crystal, space group, system, theory, remark, result, lab value
NaCoGe2O6, "C2/m, no. 12", temperature: 300, Boltzmann equation in r2SCAN, -, "mean lattice thermal conductivity at 300 K by the Boltzmann equation in r2SCAN 8.75 W/(m K); lattice thermal conductivity in r2SCAN at 300 K in the worst direction 1.30 W/(m K); ratio of the lattice thermal conductivity in r2SCAN at 300 K in the best direction to that in the worst 10.6; mean width of the phonons, as a share of their frequency, in r2SCAN at 300 K 2.4 %; share of the lattice thermal conductivity that is tunnelling between modes at 300 K by the Boltzmann equation in r2SCAN 4.54 %", -
CaCo2O4, "Pnma, no. 62", temperature: 300, "Boltzmann equation in PET-MAD, on a structure that the potential relaxed and DFT didn't", -, share of the lattice thermal conductivity that is tunnelling between modes at 300 K by the Boltzmann equation in a learned potential 1.90 %; share of the heat-carrying phonons' scattering that is by four-phonon collisions at 300 K by the Boltzmann equation in a learned potential 3.0 %; free path beyond which half of the heat is carried at 300 K by the Boltzmann equation in a learned potential 66.5 nm; lattice thermal conductivity along a at 300 K by the Boltzmann equation in a learned potential 17.03 W/(m K); lattice thermal conductivity along b at 300 K by the Boltzmann equation in a learned potential 47.51 W/(m K); lattice thermal conductivity along c at 300 K by the Boltzmann equation in a learned potential 19.83 W/(m K), -
Ca3PbSe4(101) slab, "I4/mmm, no. 139", -, r2SCAN+rVV10, -, surface energy 0.57 J/m2, -
CoAl(BO3)2, R32, -, r²SCAN, -, electronic permittivity by r2SCAN 4.50, -
ScSiSe, "P4/nmm, no. 129", -, r²SCAN, -, bulk modulus 84 GPa, -
Ti3Pt2CuO, "Fd-3m, no. 227", -, PBEsol, -, shear modulus 87 GPa; Young's modulus 230 GPa, -
Ti4WO11, "C2, no. 5", -, HSE06, -, computed band gap 3.67 eV, -
LaMoO3, "Pnma, no. 62", temperature: 300, r2SCAN+U, without scattering by spins, lattice thermal conductivity in its best direction at 300 K by the Boltzmann equation in r2SCAN+U 5.72 W/(m K); mean lattice thermal conductivity with one isotope of each element at 300 K by the Boltzmann equation in r2SCAN+U 5.49 W/(m K); lattice thermal conductivity along a at 300 K by the Boltzmann equation in r2SCAN+U 5.72 W/(m K); lattice thermal conductivity along b at 300 K by the Boltzmann equation in r2SCAN+U 5.45 W/(m K); lattice thermal conductivity along c at 300 K by the Boltzmann equation in r2SCAN+U 5.14 W/(m K), -
CdIn2GeN4, Pmn21, -, r²SCAN, -, energy of formation -0.11 eV/atom, -
Nb7Si2N10, "P6_3/mmc, no. 194", -, r²SCAN, the magnetic order is undecided, net moment 0.03 μB/atom, -
YFeO3, R3c, -, r2SCAN+U, -, lowest optical vibration at Γ 161 cm⁻¹, -
Li4CuAgSb2, I-42d, (110) surface, r2SCAN+rVV10, -, surface energy 0.70 J/m2, -
LaZnSnAs, "I4/mmm, no. 139", -, r2SCAN+rVV10, -, bulk modulus 65 GPa, -
AgMg2InSe4, "Cm, no. 8", -, r2SCAN+rVV10, -, bulk modulus 47 GPa, -
CdTiSnSe4Br2, P3m1, (01-16) surface, r2SCAN+rVV10, -, surface energy 0.29 J/m2, -
hafnium oxide, "I4_1/amd, no. 141", "temperature: 300, grain: 20", "Boltzmann equation in PET-MAD, on a structure that the potential relaxed and DFT didn't", -, share of the lattice thermal conductivity that is tunnelling between modes at 300 K by the Boltzmann equation in a learned potential 2.41 %; share of the heat-carrying phonons' scattering that is by four-phonon collisions at 300 K by the Boltzmann equation in a learned potential 10.7 %; free path beyond which half of the heat is carried at 300 K by the Boltzmann equation in a learned potential 27.6 nm; lattice thermal conductivity along a at 300 K by the Boltzmann equation in a learned potential 15.83 W/(m K); lattice thermal conductivity along b at 300 K by the Boltzmann equation in a learned potential 15.83 W/(m K); lattice thermal conductivity along c at 300 K by the Boltzmann equation in a learned potential 7.62 W/(m K), "HfO2 (phase not stated): thermal conductivity = 1.14 W/(m K) (298 to 698 K), thermal conductivity = 1.7 W/(m K) (298 K, typical insulator ceramic, specific gravity 9.0)"
NaAg7Ta8O24, "R3, no. 146", -, r²SCAN, -, shear modulus 20 GPa; Young's modulus 57 GPa, -
MgTe9, "C2, no. 5", -, r²SCAN, -, bulk modulus 22 GPa, -
Mg4HfN4, "P-1, no. 2", -, HSE06, -, computed band gap 2.34 eV, -
Li4ScZn12Al12, "I-43m, no. 217", -, r²SCAN, -, density 4.40 g/cm³; energy above competing phases 12 meV/atom; cohesive energy 2.60 eV/atom; states at Fermi level 0.28 per eV per atom, -
GdAu3O6, "P-3, no. 147", -, PBE0, the magnetic order is undecided, net moment 0.70 μB/atom, -
tantalum carbide, "R-3m, no. 166", -, r²SCAN, -, volume 11.5 Å³/atom, TaC (Fm-3m): volume = 11.04 Å³/atom (diffraction)
hexagonal Bi2Ge2Te5, P-3m1, -, HSE06, -, computed band gap 0.98 eV, -
LiNb6Ir(201) slab, "Pm-3, no. 200", -, r²SCAN, -, surface energy 2.45 J/m2, -